Calculated properties

At the r2SCAN meta-GGA level, Ag2GaO3 (C2/m) shows a cell volume per atom of 12.7 Å³ per atom.
At the r2SCAN meta-GGA level, Ba4Ge3O10 (C2) shows a ΔHf of -2.55 eV/atom.
According to HSE06 hybrid DFT, NiMnF8 (Imm2) has a calculated lowest direct bandgap of 2.92 eV.
According to r2SCAN meta-GGA, a (001)-oriented surface of CdAl2GeAs4 (P-42m) has a surface energy γ of 0.76 J m-2.
According to r2SCAN meta-GGA, Ti8Co17Al7 (Fm-3m) has a net spin moment of 0.44 μB/atom.
According to r2SCAN meta-GGA, BaCu2S2 (Pnma) has a ΔHf of -1.12 eV/atom.
According to r2SCAN meta-GGA, the (211) surface of Ca6SnO8 (Fm-3m) (remark: on (211), nearest to Ca and O) has a dissociation barrier of adsorbed H2 (r2SCAN) of 0.12 eV and a H2 dissociation TS energy (r2SCAN) of -0.11 eV.
At the r2SCAN+D4 level, BiSe (R3m) shows a K0 of 34 GPa.
According to HSE06+D3, Ag2InAlTe4 (I-42m) has a calculated lowest direct bandgap of 1.14 eV, a calculated SOC-corrected band gap of 0.91 eV, a density of 5.87 g cm⁻³ and an E_hull (compound itself excluded from the hull) of 17 meV atom⁻¹.
At the r2SCAN meta-GGA level, MgZn2-type ScFe2 shows a K0 of 111 GPa.
According to r2SCAN meta-GGA, a (301)-oriented surface of Zr4NbGe3 (I4/mcm) has a surface energy γ of 1.92 J m-2.
At the r2SCANh level, Sr8ZrTi6TeO24 (P-1) shows a cell volume per atom of 12.5 Å³ per atom.
At the r2SCAN+rVV10 level, Sn4Ge4Cl3F13 (P1) shows a density of 4.23 g cm⁻³ and an atomization energy per atom of 4.00 eV/atom.
At the r2SCAN meta-GGA level, Ti12Mo4N15 (P4/mmm) shows a cell volume per atom of 9.8 Å³ per atom.
According to r2SCAN meta-GGA, Sc3HfN3 (Pm-3m) has a surface energy of the most stable facet and termination of 1.36 J m-2 and a Φ (lowest-energy face, lowest-energy termination) of 3.33 eV.
According to r2SCAN meta-GGA, NaCu4O5 (P-1) has a cell volume per atom of 10.7 Å³ per atom.
According to r2SCAN meta-GGA, a (10-11)-oriented surface of MgRh2Sn2 (P-3m1) has an electron work function of 4.37 eV.
At the r2SCAN meta-GGA level, a (110)-oriented surface of TaGa2Al (I-4m2) shows an electron work function of 3.97 eV.
According to r2SCAN meta-GGA, a (10-1)-oriented surface of LiScZr11O23 (P1) (remark: may be polar) has a surface energy γ of 1.33 J m-2.
At the r2SCAN meta-GGA level, a (110)-oriented surface of Ru2WAl (Fm-3m) shows an electron work function of 4.89 eV.
At the r2SCAN meta-GGA level, CdZn3Sn4N8 (P-4) shows a density of 6.64 g cm⁻³, an E_hull (compound itself excluded from the hull) of 52 meV atom⁻¹ and an atomization energy per atom of 3.57 eV/atom.
According to r2SCAN+U, MnSb2O6 (P321) (remark: the magnetic order is undecided) has a highest magnetic moment on any atom of 4.23 μ_B, a saturation magnetisation μ_0M_s of 0.18 T and an energy change from FM to the most stable non-FM ordering of -4 meV per magnetic atom. In the lab, it shows an ordered moment of 4.12 μB (for Mn, 6 K, neutron powder diffraction) and a saturation moment per atom of 0.5444 μB (trigonal chiral layered, powder, in a saturating field, 2.4 K, pulsed-field magnetisation).
At the r2SCAN+rVV10 level, a (30-32)-oriented surface of CsXe34I (P-6m2) (remark: perhaps lowered by a distortion) shows a surface energy γ of 0.08 J m-2.
At the r2SCAN meta-GGA level, PbDyCuSe3 (Pnma) shows a K0 of 52 GPa.